Simulation summary

tetragonal KLiTe in P4/nmm, No. 129 was studied in LDA, where its average electron effective mass equals 0.23 m₀.
cubic CsCaBr3 was studied in PET-OMat-S (machine-learned potential), where its formation energy equals -2.12 eV/atom.
cubic ordered Cd0.75Hg0.25S in P-43m, No. 215 was studied in Stillinger-Weber (force field), where its enthalpy of mixing ΔH_mix from the F-43m end members HgS and CdS equals 0.048 meV atom⁻¹.
In experiments on KI (Fm-3m), the longitudinal speed of sound is 2.54 km/s (rock salt, single crystal, 298 K, Hill average of single-crystal constants, ultrasonic pulse), the transverse speed of sound is 1.382 km/s (rock salt, single crystal, 295 K, Hill average of single-crystal constants, ultrasonic pulse) and the Debye temperature is 131 K (calorimetric, limit T to 0 K). KI in Fm-3m was studied in LDA, where its aggregate compressional wave velocity V_P equals 2.733 km/s, its shear sound speed (polycrystalline) equals 1.456 km/s and its Debye temperature Θ_D from the average sound velocity equals 142.2 K.
Within WC, face-centered cubic Rh (at a pressure of 10 GPa) is found to have a N(E) within ~0.2 eV of E_F of 1.201 states/eV per atom and a mean carrier speed at the Fermi energy of 6.480 10⁵ m/s.
In experiments on Ni3S2 (R32), the band gap is 0 eV (a metal, no gap). rhombohedral Ni3S2 in R32, No. 155 was studied in LDA, where its computed E_gap equals 0.00 eV.
wurtzite AlN (ε_biax = +2% in the (0001) plane) was studied in PBEsol, where its average electron effective mass equals 0.29 m₀.
In the lab, BN (hexagonal (layered), P63/mmc) shows a smallest direct gap of 6.42 eV (film, 300 K, photocurrent excitation spectroscopy). c-BN was studied in PBE0@PBE, where its computed E_g^dir equals 11.34 eV.
Within PBE, cubic perovskite CsCdF3 in Pm-3m, No. 221 is found to have a cell volume per atom of 18.9 Å3/atom.
Within PBEsol, NaLi2F3 in Immm is found to have a shear sound speed (polycrystalline) of 3.707 km/s and a Debye temperature Θ_D from the average sound velocity of 576.7 K.
hexagonal HfWAlC in P-6m2, No. 187 was studied in optB86b-vdW, where its N(E) within ~0.2 eV of E_F equals 0.548 states/eV per atom.
Within RPBE, orthorhombic Ga2AlNP2 in Imm2, No. 44 is found to have an average electron effective mass of 0.13 m₀.